formula, symmetry, case, functional, remark, result, measured
Li2CuP, P63/mmc, "Pb_Li, substitution level 1/16", r2SCAN, -, substitution energy 3.2 eV, -
In2NAs, R3m, "C_N, 1 in every 7, with -2% equibiaxial strain parallel to (0001) in the ordered crystal's frame", PBE+D3(BJ), -, density of states within about 0.4 eV of the Fermi level 0.190 states/eV per atom, -
In2BiGaO6, R3, -, SevenNet-0 (machine-learned potential), -, elastic constant C44 46.78 GPa; highest zone-centre vibration of the computed cell 580.4 cm⁻¹; energy of mixing from In3GaO6 and Bi3GaO6 in the R3 structure -2.847 meV/atom; Poisson's ratio (Hill average) 0.333; longitudinal speed of sound in a polycrystal 5.039 km/s; transverse speed of sound in a polycrystal 2.525 km/s, -
Mo2S2SeTe, P3m1, "Sb_Se, substitution level 1/4", r2SCAN+rVV10, -, calculated widest gap near the Fermi level 0.237 eV; calculated gap between filled and empty levels 0.000 eV, -
Mg2ZnAs2P4, P-42m, -, LDA, -, volume 21 Å³ per atom, -
ordered MgSe0.25Te0.75, P-4m2, "P_Se, substitution level 1/4", HSE06@PBE, -, calculated widest gap near the Fermi level 1.954 eV; calculated gap between filled and empty levels 0.956 eV; net spin moment of the cell 1 μB; largest spin moment on one atom 0.198 μB, -
tetragonal Heusler FeRh2Sb(100) surface, -, 8.1 Å thin film, PBE, -, density of states within about 0.2 eV of the Fermi level 0.828 states/eV per atom; spin polarisation near the Fermi level -38.20 %; largest spin moment on one atom 3.083 μB, -
PtNiAl4, I422, -, MS2, -, density of states within about 0.4 eV of the Fermi level 0.397 states/eV per atom, -
SiGe7, P-43m, -, PBEsol, -, volume 22 Å³ per atom, -
orthorhombic ZnGeN2, Pna21, -, PBE+D3(BJ), doubtful: it includes the strain energy of another functional's geometry, energy of formation -0.3 eV per atom, -
PdNiGe2, Pmc21, "(010) surface, 12.0 Å film", PBEsol, -, mean distance to the nearest neighbour 2.397 Å; distance between the film's outermost nuclei 10.71 Å; shortest distance between two atoms 2.342 Å, -
Hg3O2Cl2, P21/c, -, r2SCAN, doubtful: it includes the strain energy of another functional's geometry, energy of formation -0.6 eV per atom, -
PbSiGe2(010) surface, Pmn21, 8.5 Å thin film, PBEsol, -, density of states within about 0.2 eV of the Fermi level 0.287 states/eV per atom, -
HfAgGe, I4/mmm, "Ag_Ge^{0}, periodic cell with 30 atoms", PBE, -, density of states within about 0.4 eV of the Fermi level 0.355 states/eV per atom, -
Zr3NbN4, Cmmm, "neutral O interstitial, 32-atom cell", r2SCAN+rVV10, -, density of states within about 0.4 eV of the Fermi level 0.322 states/eV per atom, -
CaZrBi2, R-3m, -, PET-OMAD-S (machine-learned potential), -, shear modulus (Hill average) 25.37 GPa; Young's modulus (Hill average) 65.86 GPa; elastic constant C11 85.55 GPa; elastic constant C12 31.86 GPa; elastic constant C13 44.88 GPa; elastic constant C33 74.69 GPa, -
fcc Ir, -, -, PBE, -, volume 15 Å³ per atom, volume = 14.15 Å³/atom (diffraction)
ordered Ge0.75Si0.25, R-3m, "Al_Si, substitution level 1/8", r2SCAN, doubtful: it includes the strain energy of another functional's geometry, substitution energy 0.5 eV, -
WCr2Si6, C222, "(001) surface, 6.4 Å film", PET-OMat-S (machine-learned potential), -, surface energy 1.7 J/m², -
4H-SiC(10-10) surface, P63mc, "10.7 Å slab, dangling bonds saturated with H", HSE06@PBE, -, electron affinity 2.0 eV, -
Mo2VS4Se2, Cm, "ultrathin sheet, 1 monolayer", PBE, -, density of states within about 0.2 eV of the Fermi level 0.488 states/eV per atom, -
GeSi2N4, Pm, "neutral N vacancy (site 3 of 8), 28-atom cell", PBEsol, -, mean outward shift of the defect site's first shell of neighbours -0.089 Å; largest shift of a host atom 0.188 Å, -
CsHF2, -, "(100) thin film, around 9 Å in thickness, indices relative to the ordered structure's axes, outermost F exchanged for Cl", PBEsol, -, height between the outermost atoms 8.698 Å; distance from a replaced site to the nearest atom of the rest of the film 1.624 Å, -
Pb2ScNbO6, Amm2, "neutral Cu interstitial, 30-atom cell, from the pure elements", PBEsol, -, defect formation energy 2.8 eV, -
Hg2AsI(11-20) surface, R3m, 4.4 Å thin film, PBE, doubtful: it includes the strain energy of another functional's geometry, surface energy 0.0 J/m², -
InGa4AlN6, P3m1, "Vac_N^{0} (site 5 of 6), 36-atom simulation cell, with respect to the elemental phases", LDA, doubtful: it includes the strain energy of another functional's geometry, defect formation energy 5.9 eV, -
4H-ZnS, -, "Ga_Zn (site 2 of 2), 1-in-16 doping, with +1.6% equibiaxial strain parallel to (0001)", PBEsol, -, substitution energy 1.5 eV, -
ZrTiGeSi3(100) surface, C2, 6.5 Å thin film, PBE, -, work function 3.8 eV, -
Cd2STe, P3m1, "Sb substituting for S, under +3% of biaxial strain in the (0001) plane (on the ordered crystal's own axes), 16.7% Sb", r2SCAN, -, largest spin moment on one atom 0.238 μB, -
fct FePt(110) surface, -, 9.5 Å thin film, WC, -, density of states within about 0.2 eV of the Fermi level 0.841 states/eV per atom; largest spin moment on one atom 3.161 μB, -
Ti2Mo2CN(100) surface, Imm2, 6.3 Å thin film, PBE, -, mean distance to the nearest neighbour 2.024 Å; distance between the film's outermost nuclei 4.547 Å; shortest distance between two atoms 1.956 Å, -
rock-salt ThN, Fm-3m, "Br_N, substitution level 1/16", PBEsol, -, density of states within about 0.4 eV of the Fermi level 0.425 states/eV per atom, -